Computed values

formula & space group & case & experimental value & functional & remark & result \\
\hline
Ti4WCu3 & P4/mmm & -1.5% biaxial strain in the (100) plane & - & r²SCAN & - & lattice constant c 11.96 Å; density 7.987 g/cm³; mean distance to the nearest neighbour 2.668 Å; shortest distance from Cu to its first shell of neighbours 2.652 Å; longest distance from Cu to its first shell of neighbours 3.190 Å; strain normal to the (100) plane 1.850 % \\
C$_{6}$H$_{14}$N$_{4}$O$_{4}$Te$_{2}$ & P-1 & - & - & r2SCAN+D3(BJ) & - & volume 11.7 Å³ per atom \\
Ni3 Pd1 S4 & P-43m & - & - & GGA-PBEsol & - & formation energy -0.23 eV per atom \\
InAl3As3P & Amm2 & +3% shear strain between [100] and [001] & - & PBE0 & - & onset of strong absorption (10 per μm) 3.697 eV; reflectance at 589 nm 24.08 %; refractive index at 589 nm 2.927; extinction coefficient at 589 nm 0.000; refractive index at 193 nm 2.121; extinction coefficient at 193 nm 3.007 \\
Al1 Fe1 Sn1 & I4mm & - & - & PET-OMat-S (machine-learned potential) & - & elastic constant C44 63.65 GPa; Poisson's ratio (Hill average) 0.314; longitudinal speed of sound in a polycrystal 4.740 km/s; transverse speed of sound in a polycrystal 2.467 km/s; elastic Debye temperature 326.0 K \\
C3 Mo2 Ti2 & R-3m & - & - & PET-OMat-S (machine-learned potential) & without LO-TO splitting & highest zone-center phonon frequency 643 cm⁻¹ \\
CaZrTi2O7 & C2 & - & - & GGA-PBEsol & - & hole mass (harmonic mean over directions) 1.974 m_e \\
ordered HfPtS$_{3}$Te$_{0.5}$Se$_{0.5}$ & P1 & - & - & HSE06+D3(BJ) & - & mean electron effective mass 0.36 electron masses \\
Al1 As6 B1 Ga4 & P3m1 & (11-20) biaxial strain, ε$_{∥}$ = +2%, ε$_{⊥}$ = 0 & - & HSE06 & - & mean distance to the nearest neighbour 2.378 Å; shortest distance from Ga to its first shell of neighbours 2.444 Å; longest distance from Ga to its first shell of neighbours 2.503 Å \\
Cs2 Hf1 O3 & Cmce & - & - & GGA-PBEsol & without LO-TO splitting & highest zone-center phonon frequency 835 cm⁻¹ \\
Fe2 Ni1 Sn1 & P4/mmm & - & - & HSE06 & without LO-TO splitting & highest zone-center phonon frequency 251 cm⁻¹ \\
Cr1 N4 Ti3 & R-3m & - & - & SevenNet-0 (machine-learned potential) & - & bulk modulus 279 GPa \\
Cu6 Sn1 & R-3m & - & - & HSE06 & - & density of states within about 0.2 eV of the Fermi level 0.225 states/eV per atom; shear modulus (Hill average) 28.39 GPa; Young's modulus (Hill average) 78.68 GPa; elastic constant C11 195.7 GPa; elastic constant C12 84.07 GPa; elastic constant C13 71.61 GPa \\
Ag2AuAl & P4/mmm & - & - & MACE-MPA-0 (machine-learned potential) & - & volume 17.2 Å³ per atom \\
N2 Nb1 Zr1 & C2/m & - & - & LDA & - & calculated band gap 0.00 eV \\
spinel Ni$_{3}$Se$_{4}$ & - & - & Ni3Se4 (C2/m): volume 16.79 Å³/atom (diffraction) & r²SCAN & - & volume 17.5 Å³ per atom \\